tetragonal CoPt₈ (#139), (001) biaxial strain, ε = +0.75% / SevenNet-0 (machine-learned potential) / E(ε) − E(0): 0.565 meV atom⁻¹ / average in-plane stress (σxx + σyy)/2 (tensile > 0): 0.761 GPa
tetragonal AgO (#131) / DFT (r2SCAN) / mean atomic volume: 15 Å3/atom; vs measured: AgO (C2/c): volume = 13.33 Å³/atom (diffraction)
orthorhombic In₃PSb₂ (#25) / PET-OMat-S (machine-learned potential) (remark: without LO-TO splitting) / ω_max(Γ): 285 cm^-1
Hf2InN (P63/mmc) / DFT (r2SCAN) / electronic density of states near the Fermi level (within about 0.2 eV): 0.343 states/eV per atom
tetragonal SrNbNO₂ (#99), +3% shear deformation between [100] and [001] / TASK / theoretical VBM–CBM gap: 2.5 eV; vs measured: unstrained SrNbNO2 (alloy, I4/mcm): band gap = 1.9 eV (optical absorption edge)
Y2Ti3MnAl4C2 (Fmmm) / MACE-MPA-0 (machine-learned potential) (remark: not the ground state) / isotropic shear modulus μ (Hill approximation): 64.21 GPa / Young's modulus E in the Hill approximation: 162.4 GPa / Poisson's ratio (Voigt–Reuss–Hill average): 0.264 / polycrystalline longitudinal sound velocity: 6.856 km s⁻¹ / transverse sound velocity vt of the polycrystalline aggregate: 3.880 km s⁻¹ / Debye temperature (elastic): 504.7 K
HfWSn (I4/mmm) / BLYP / mean atomic volume: 22 Å3/atom
tetragonal AgCuHgSiTe₄ (#82) / DFT (PBEsol) (remark: without LO-TO splitting) / ω_max(Γ): 340 cm^-1
D022 VAl₃, +1.6% uniaxial strain parallel to [100] / DFT (r2SCAN) / mean atomic volume: 15 Å3/atom
Zn2GaBiO6 (R3) / AM05 (remark: doubtful: the gap is so narrow that the bands may be inverted) / me*: 0.16 m_0
LaIr3Ni2 (P6/mmm) / optB88-vdW / mean atomic volume: 17 Å3/atom
GeC (P42/mnm) / DFT (r2SCAN) / εs: 10